Task: estimate the r2SCAN result for Pb2SnHgTe4 (P4mm) (remark: doubtful).
Answer: D(E) averaged from about 0.4 eV below to about 0.4 eV above EF 0.211 states/eV per atom

Task: estimate the LAK result for Li2Mn3GaO8 (R-3m).
Answer: D(E) averaged from about 0.4 eV below to about 0.4 eV above EF 0.244 states/eV per atom, spin polarization around the Fermi energy -50.80 % and maximum local spin moment 2.610 μ_B

Task: estimate the r2SCAN result for TaZr2C3 (P-6m2).
Answer: D(E) averaged from about 0.4 eV below to about 0.4 eV above EF 0.235 states/eV per atom

Q: What does LDA give for IrPt2Ni5Si8 (Pm) (+2.4% biaxial strain in the (001) plane)?
A: The D(E) averaged from about 0.4 eV below to about 0.4 eV above EF is 0.278 states/eV per atom.

Q: What does PBEsol give for SrHfBi2Sb2 (Aem2) (-1.5% (100) biaxial strain)?
A: The D(E) averaged from about 0.4 eV below to about 0.4 eV above EF is 0.530 states/eV per atom and the ⟨σ∥⟩ (tension positive) is -1.658 GPa.

Task: estimate the WC result for yavapaiite-type BaMoP2O8 (remark: doubtful).
Answer: D(E) averaged from about 0.4 eV below to about 0.4 eV above EF 0.241 states/eV per atom and spin polarization around the Fermi energy 99.61 %

Q: What does PBE give for KNi2In9 (P6/mmm)?
A: The D(E) averaged from about 0.4 eV below to about 0.4 eV above EF is 0.340 states/eV per atom.

Task: estimate the PBEsol result for ordered NiGe0.5Si0.5 (Pm).
Answer: D(E) averaged from about 0.4 eV below to about 0.4 eV above EF 0.329 states/eV per atom

Task: estimate the PBEsol result for Ti3Nb2VN6 (Amm2) (+3% biaxial strain in the (001) plane, other dimensions held).
Answer: D(E) averaged from about 0.4 eV below to about 0.4 eV above EF 0.489 states/eV per atom

Task: estimate the PBEsol result for hexagonal pentatantalum trisilicide (P6_3/mcm).
Answer: D(E) averaged from about 0.4 eV below to about 0.4 eV above EF 0.627 states/eV per atom

Task: estimate the r2SCAN result for VTaNb2N4 (P-6m2) (P-6m2 site ordering, fraction of unlike pairs = 18%).
Answer: D(E) averaged from about 0.4 eV below to about 0.4 eV above EF 0.147 states/eV per atom and relative energy vs. the P3m1 ordering with 9% heteroatomic pairs 0.750 meV/atom

Task: estimate the PBEsol result for PbRu3O8 (C2/m) ([001] axis strained uniaxially by -2%).
Answer: D(E) averaged from about 0.4 eV below to about 0.4 eV above EF 0.590 states/eV per atom, strain energy per atom 1.384 meV/atom and applied uniaxial stress (σ > 0 for tension) -1.858 GPa

Q: What does LAK give for TiV2NbO8 (Cmm2)?
A: The D(E) averaged from about 0.4 eV below to about 0.4 eV above EF is 0.238 states/eV per atom, the spin polarization around the Fermi energy is 99.80 % and the maximum local spin moment is 1.466 μ_B.

Task: estimate the MS2 result for Hf2Ag (Cmcm).
Answer: D(E) averaged from about 0.4 eV below to about 0.4 eV above EF 1.015 states/eV per atom

Q: What does PBEsol give for RuCo2PdSi8 (Pmmm)?
A: The D(E) averaged from about 0.4 eV below to about 0.4 eV above EF is 0.315 states/eV per atom.

Task: estimate the rev-vdW-DF2 result for WZr3Te8 (Imm2).
Answer: D(E) averaged from about 0.4 eV below to about 0.4 eV above EF 0.643 states/eV per atom

Task: estimate the PBE result for ZrTaC2 (P2/m).
Answer: D(E) averaged from about 0.4 eV below to about 0.4 eV above EF 0.272 states/eV per atom

Task: estimate the LDA result for Ni (nickel) (Fm-3m) (ferromagnetic configuration).
Answer: D(E) averaged from about 0.4 eV below to about 0.4 eV above EF 1.490 states/eV per atom, spin polarization around the Fermi energy -64.82 % and maximum local spin moment 0.652 μ_B
As measured, Ni (Fm-3m) has an ordered moment of 0.62 μB (for Ni, neutron scattering).

Q: What does PBEsol give for MnNi2Si (P4_2/mmc) (remark: not the ground state; doubtful: the average over energy may be far from the value at the Fermi level itself, and can even change the other way)?
A: The D(E) averaged from about 0.4 eV below to about 0.4 eV above EF is 0.707 states/eV per atom.

Q: What does r²SCAN+SOC give for Ta2Mo2SeTe7 (Pm) (+2.25% biaxial (001) strain at constant perpendicular cell length)?
A: The D(E) averaged from about 0.4 eV below to about 0.4 eV above EF is 0.448 states/eV per atom.

Q: What does PBEsol give for ordered Sb2Se0.5S0.5 (Pc)?
A: The D(E) averaged from about 0.4 eV below to about 0.4 eV above EF is 0.474 states/eV per atom.

Q: What does LDA give for B6NP2As3 (P3m1)?
A: The D(E) averaged from about 0.4 eV below to about 0.4 eV above EF is 0.032 states/eV per atom.

Q: What does PBE give for MnFe2Pt2Ni7 (Pmmm) (on the lattice of MnFe2Co2Ni7)?
A: The D(E) averaged from about 0.4 eV below to about 0.4 eV above EF is 0.875 states/eV per atom, the spin polarization around the Fermi energy is -30.81 % and the maximum local spin moment is 3.285 μ_B.

Task: estimate the revTPSS result for Hf8C5 (R-3m) (-1% biaxial strain in the (0001) plane).
Answer: D(E) averaged from about 0.4 eV below to about 0.4 eV above EF 0.402 states/eV per atom

Q: What does PBEsol give for TaWTi6C8 (P2/m) (-2.25% strain along the [010] axis, no transverse cell relaxation)?
A: The D(E) averaged from about 0.4 eV below to about 0.4 eV above EF is 0.258 states/eV per atom, the strain energy per atom is 9.572 meV/atom and the applied uniaxial stress (σ > 0 for tension) is -13.79 GPa.

Task: estimate the PBE+D3(BJ) result for B4Al2N5P (P3m1) (remark: doubtful).
Answer: D(E) averaged from about 0.4 eV below to about 0.4 eV above EF 0.067 states/eV per atom

Task: estimate the vdW-DF-cx result for HfTiNbN3 (P-3m1).
Answer: D(E) averaged from about 0.4 eV below to about 0.4 eV above EF 0.400 states/eV per atom

Q: What does WC give for Ti7C3N4 (I4mm)?
A: The D(E) averaged from about 0.4 eV below to about 0.4 eV above EF is 0.313 states/eV per atom.

Task: estimate the PBE result for MnFe2Co9 (P4/mmm).
Answer: D(E) averaged from about 0.4 eV below to about 0.4 eV above EF 1.295 states/eV per atom, spin polarization around the Fermi energy -34.75 % and maximum local spin moment 2.588 μ_B

Task: estimate the PBE+rVV10L result for Co3NiSi4 (P2_1) (+4.5% (100) biaxial strain) (remark: doubtful: the average over energy may be far from the value at the Fermi level itself, and can even change the other way).
Answer: D(E) averaged from about 0.4 eV below to about 0.4 eV above EF 0.407 states/eV per atom

Task: estimate the PBE result for antiperovskite Mn3ZnC (ISPIN = 1).
Answer: D(E) averaged from about 0.4 eV below to about 0.4 eV above EF 1.607 states/eV per atom and energy referenced to the solution from a ferromagnetic initial guess 221.6 meV per Mn atom

Q: What does r2SCAN give for Mo5B2Si (I4/mcm) (at 10 GPa)?
A: The D(E) averaged from about 0.4 eV below to about 0.4 eV above EF is 0.565 states/eV per atom.